Calculated properties

According to PBE+D3(BJ), ZnCuO2 (#156) has an electronic DOS in a window of about ±0.2 eV centered on the Fermi energy of 0.652 states/eV per atom and a mean Fermi velocity ⟨vF⟩ of 2.181 10⁵ m/s.

At the PBEsol level, Ti3TaSi4 (#47) (+2% uniaxial strain parallel to [001]) shows an electronic DOS in a window of about ±0.2 eV centered on the Fermi energy of 0.544 states/eV per atom, an E_strained − E_unstrained of 2.387 meV per atom and a uniaxial stress (tension positive) of 3.122 GPa.

At the r²SCAN level, ordered Nb0.5Ta0.5C (#166) shows an electronic DOS in a window of about ±0.2 eV centered on the Fermi energy of 0.345 states/eV per atom.

According to LDA, rock-salt SnP (Fm-3m) has an electronic DOS in a window of about ±0.2 eV centered on the Fermi energy of 0.302 states/eV per atom and a mean Fermi velocity ⟨vF⟩ of 14.60 10⁵ m/s.

At the LDA (VWN) level, MnP-type FeP (Pnma) shows an electronic DOS in a window of about ±0.2 eV centered on the Fermi energy of 0.368 states/eV per atom and a largest local spin magnetic moment μ_spin of 0.504 μ_B. Experimentally, FeP (Pnma) has an ordered moment of 0.37 μB (MnP-type orthorhombic, helimagnetic, for Fe, neutron diffraction).

According to PBEsol, ordered Hf0.4Zr0.6C (#166) (-0.5% uniaxial strain parallel to [1-100]) has an electronic DOS in a window of about ±0.2 eV centered on the Fermi energy of 0.149 states/eV per atom, an E_strained − E_unstrained of 0.436 meV per atom and a uniaxial stress (tension positive) of -2.120 GPa.

According to PBE, AlZnEuP2 (#11) (remark: doubtful) has an electronic DOS in a window of about ±0.2 eV centered on the Fermi energy of 0.313 states/eV per atom and a spin polarisation near the Fermi level of 18.34 %.

According to PBEsol, rock salt ZnTe (#225) has an electronic DOS in a window of about ±0.2 eV centered on the Fermi energy of 0.493 states/eV per atom and a mean Fermi velocity ⟨vF⟩ of 6.736 10⁵ m/s.

At the revPBE level, L12 InPt3 shows an electronic DOS in a window of about ±0.2 eV centered on the Fermi energy of 0.782 states/eV per atom and a mean Fermi velocity ⟨vF⟩ of 3.794 10⁵ m/s.

According to PBE, rock-salt TiN (Fm-3m) has an electronic DOS in a window of about ±0.2 eV centered on the Fermi energy of 0.421 states/eV per atom, a mean Fermi velocity ⟨vF⟩ of 7.060 10⁵ m/s, a Hill shear modulus of 188.0 GPa, a Young's modulus E in the Hill approximation of 460.5 GPa, an elastic stiffness c11 of 578.3 GPa and an elastic stiffness c12 of 128.9 GPa. As measured, TiN (Fm-3m) has a shear modulus of 192 GPa (cubic), a Young's modulus of 440 GPa, a C11 of 625 GPa (cubic) and a C12 of 165 GPa (cubic).

At the revPBE level, RuFe5Pt2 (Cmmm) shows an electronic DOS in a window of about ±0.2 eV centered on the Fermi energy of 1.303 states/eV per atom, a spin polarisation near the Fermi level of -13.93 % and a largest local spin magnetic moment μ_spin of 2.828 μ_B.

At the PBE level, TiMo (Pm-3m) shows an electronic DOS in a window of about ±0.2 eV centered on the Fermi energy of 1.806 states/eV per atom and a mean Fermi velocity ⟨vF⟩ of 4.019 10⁵ m/s.

According to PBE, HfNbN2 (P4/mmm) (+2% uniaxial strain along [100]) has an electronic DOS in a window of about ±0.2 eV centered on the Fermi energy of 0.433 states/eV per atom.

At the PBEsol level, CdCu (#221) ((001)-plane biaxial strain: +0.5%) shows an electronic DOS in a window of about ±0.2 eV centered on the Fermi energy of 0.257 states/eV per atom, a mean Fermi velocity ⟨vF⟩ of 13.99 10⁵ m/s, an E_strained − E_unstrained of 0.343 meV per atom and an average in-plane stress (tensile positive) of 0.581 GPa.

At the PBE level, MoW2 (#69) shows an electronic DOS in a window of about ±0.2 eV centered on the Fermi energy of 0.520 states/eV per atom.

According to PBE, LuFe2Pb2 (I4/mmm) has an electronic DOS in a window of about ±0.2 eV centered on the Fermi energy of 0.685 states/eV per atom, a spin polarisation near the Fermi level of -9.67 % and a largest local spin magnetic moment μ_spin of 2.447 μ_B.

According to PW91, Ir2AlSi2 (P-3m1) has an electronic DOS in a window of about ±0.2 eV centered on the Fermi energy of 0.214 states/eV per atom.

According to r²SCAN, Pt2Mn3Cr3 (#187) has an electronic DOS in a window of about ±0.2 eV centered on the Fermi energy of 0.983 states/eV per atom.

According to PBE+D3(BJ), VMoS2Se2 (#156) (remark: doubtful: the average over energy may be far from the value at the Fermi level itself, and can even change the other way) has an electronic DOS in a window of about ±0.2 eV centered on the Fermi energy of 0.295 states/eV per atom and a spin polarisation near the Fermi level of -37.20 %.

At the LDA level, Al3Ag (#12) ((001)-plane biaxial strain: -0.8%) (remark: doubtful: the k-mesh, or the interpolation on it, may be too coarse) shows an electronic DOS in a window of about ±0.2 eV centered on the Fermi energy of 0.322 states/eV per atom.

At the PBEsol level, VTaCN (#160) shows an electronic DOS in a window of about ±0.2 eV centered on the Fermi energy of 0.420 states/eV per atom and a mean Fermi velocity ⟨vF⟩ of 4.708 10⁵ m/s.

According to LDA (VWN), Pd4Se (#114) has an electronic DOS in a window of about ±0.2 eV centered on the Fermi energy of 0.477 states/eV per atom.

At the PBEsol level, Sn2Os2Ho (#139) shows an electronic DOS in a window of about ±0.2 eV centered on the Fermi energy of 1.486 states/eV per atom, a spin polarisation near the Fermi level of -46.43 % and a largest local spin magnetic moment μ_spin of 3.491 μ_B.

According to WC, Al2Cu5Ni (#166) has an electronic DOS in a window of about ±0.2 eV centered on the Fermi energy of 0.315 states/eV per atom.

At the LDA level, Pd2ThH2 (#191) (at the lattice parameters of ThNi2H2) shows an electronic DOS in a window of about ±0.2 eV centered on the Fermi energy of 0.353 states/eV per atom.

At the PBEsol level, NiLa2SiSe6 (#123) (at the lattice parameters of La2NiSiS6) shows an electronic DOS in a window of about ±0.2 eV centered on the Fermi energy of 0.382 states/eV per atom.

According to PBEsol, NbTiCN (#160) (strained +1.12% in shear between [1-100] and [0001]) has an electronic DOS in a window of about ±0.2 eV centered on the Fermi energy of 0.352 states/eV per atom.

According to LDA, Si4GeC3 (#215) (-1% uniaxial strain parallel to [111]) (remark: doubtful) has an electronic DOS in a window of about ±0.2 eV centered on the Fermi energy of 0.107 states/eV per atom.

At the LDA level, an atomically thin sheet of MoTe2 (remark: doubtful) shows an electronic DOS in a window of about ±0.2 eV centered on the Fermi energy of 0.204 states/eV per atom.

According to optB88-vdW, rock salt ZrN (#225) has an electronic DOS in a window of about ±0.2 eV centered on the Fermi energy of 0.339 states/eV per atom and a mean Fermi velocity ⟨vF⟩ of 10.08 10⁵ m/s.

At the PBE level, D023 Al3Hf (+1% uniaxial strain parallel to [001]) shows an electronic DOS in a window of about ±0.2 eV centered on the Fermi energy of 0.272 states/eV per atom.

At the r²SCAN level, Ga4C (P-43m) (at 8 GPa) shows an electronic DOS in a window of about ±0.2 eV centered on the Fermi energy of 0.287 states/eV per atom.